Cd3Mn2SeTe4 (I-4m2)
functional: CAM-B3LYP
remark: not the ground state
maximum local spin moment: 4.630 μ_B

TiCrSn2O8 (titanium chromium tin oxide) (Immm)
functional: hybrid DFT (HSE06)
maximum local spin moment: 2.046 μ_B

intermetallic YbNi4Zn (F-43m), on the lattice of YbNi4Au
functional: DFT-PBEsol
maximum local spin moment: 0.215 μ_B

CdMnSe2 (Pmm2)
functional: hybrid DFT (HSE06)
remark: not the ground state
maximum local spin moment: 4.608 μ_B

Rb2V2BrCl5 (Amm2)
functional: HSE03
remark: not the ground state; doubtful: it relaxed to a cell whose proportions differ from the given one's by over 8%
maximum local spin moment: 2.636 μ_B
ΔE_mix vs. P63/mmc RbVBr3 and P63/mmc RbVCl3: 2.102 meV/atom

MnCd3Se4 (manganese cadmium selenide) (P-42m), on the lattice of MnHg3Se4
functional: r²SCAN+rVV10
maximum local spin moment: 4.460 μ_B

CaMgVI6 (P312)
functional: r²SCAN+D3(BJ)
maximum local spin moment: 2.790 μ_B

MgFeO4 (magnesium iron oxide) (Pnc2)
functional: TM
maximum local spin moment: 2.004 μ_B

LiFeBr4 (Cmmm)
functional: DFT (LDA)
maximum local spin moment: 3.547 μ_B

Na2CoSnO4 (sodium cobalt tin oxide) (P2/m)
functional: DFT (r2SCAN)
maximum local spin moment: 2.633 μ_B

Gd2Si2O7 (C2/m), at 10 GPa
functional: BEEF-vdW
maximum local spin moment: 6.760 μ_B

KGdTe2 (potassium gadolinium telluride) (R-3m), +1.6% uniaxial strain along [0001]
functional: hybrid DFT (HSE06)
maximum local spin moment: 7.069 μ_B
energy relative to the unstrained structure: 1.069 meV/atom
longitudinal stress in uniaxial tension (+) or compression (−): 0.591 GPa

orthorhombic CuGeO3 (Pmma), +1% biaxial strain in the (001) plane, other dimensions held
functional: vdW-DF2
remark: not the ground state
maximum local spin moment: 0.000 μ_B

KVCl3 (P63/mmc)
functional: WC
remark: not the ground state
maximum local spin moment: 2.415 μ_B

CuSnF6 (copper tin fluoride) (P-1), -4.5% uniaxial strain along [010]
functional: MN15
maximum local spin moment: 0.855 μ_B

Sr4BiMoH4 (Cmmm)
functional: DFT (r2SCAN)
remark: doubtful: two programs disagree under PBEsol
maximum local spin moment: 4.387 μ_B

Cs2V2Br5Cl (Amm2)
functional: hybrid DFT (HSE06)
remark: not the ground state
maximum local spin moment: 2.645 μ_B

NiC2N2SeS (Cm)
functional: vdW-DF2
maximum local spin moment: 1.309 μ_B

NiAlF6 (nickel aluminum fluoride) (C2/m), on the lattice of PtAlF6
functional: rVV10
maximum local spin moment: 0.871 μ_B

MoTlOCl4 (C2), +1.5% biaxial strain in the (100) plane, other dimensions held
functional: DFT (r2SCAN)
maximum local spin moment: 0.467 μ_B

CaInVF6 (P312), -2.25% uniaxial strain along [0001], other dimensions held
functional: WC
maximum local spin moment: 1.809 μ_B

Li3IrO4 (lithium iridium oxide) (Cmmm)
functional: hybrid DFT (HSE06)
remark: not the ground state
maximum local spin moment: 0.943 μ_B

OsHBr6 (C2/m)
functional: HSE06+D3(BJ)
maximum local spin moment: 1.993 μ_B

Ca2MnO3 (calcium manganese oxide) (Immm)
functional: DSH
maximum local spin moment: 4.662 μ_B

Cs2NiPdCoS4 (C2/m)
functional: PBEsol+SOC
maximum local spin moment: 0.955 μ_B
maximum absolute local orbital moment: 0.163 μ_B

Ba2LaRuO6 (R-3)
functional: HISS
remark: not the ground state
maximum local spin moment: 1.977 μ_B
measured: Ba2LaRuO6 (P-1): ordered moment = 1.96 μB (powder, for Ru, neutron diffraction)

Pb2FeNbO6 (lead iron niobium oxide) (Fm-3m)
functional: WC
remark: not the ground state
maximum local spin moment: 3.781 μ_B
near-Fermi-level density of states (DOS, window half-width ≈ 0.4 eV): 0.183 states/eV per atom
spin polarization near the Fermi level: -0.32 %
measured: PbFe0.5Nb0.5O3 (alloy, rhombohedral perovskite, R3): ordered moment = 2.55 μB (polycrystal, for Fe, 4.2 K, neutron diffraction)

GdScO2 (R-3m), at 8 GPa
functional: SCAN+rVV10
maximum local spin moment: 6.836 μ_B

brannerite-type MnV2O6
functional: DFT-PBEsol
maximum local spin moment: 3.855 μ_B

CoMoF6 (R-3)
functional: hybrid DFT (HSE06)
remark: not the ground state
maximum local spin moment: 2.758 μ_B

NiGa2O4 (nickel gallium oxide) (P-3m1)
functional: TASK
maximum local spin moment: 1.702 μ_B

Li3UO4 (lithium uranium oxide) (I4/mmm)
functional: OFR2
maximum local spin moment: 1.050 μ_B